Calculated properties

Compound	Space group	System	measured	Functional	Remark	top zone-centre optical mode [1/cm]
tetragonal O₂Zr	-	+3.6% biaxial strain parallel to (001), zero out-of-plane strain	unstrained O2Zr (tetragonal, P42/nmc): highest zone-centre phonon 648 cm⁻¹ (powder, Raman spectroscopy)	rigid-ion Morse (force field)	doubtful; without LO-TO splitting	702
trigonal AlInN₄Sc₂	P3m1	-	-	PET-OMAD-S (machine-learned potential)	without LO-TO splitting	714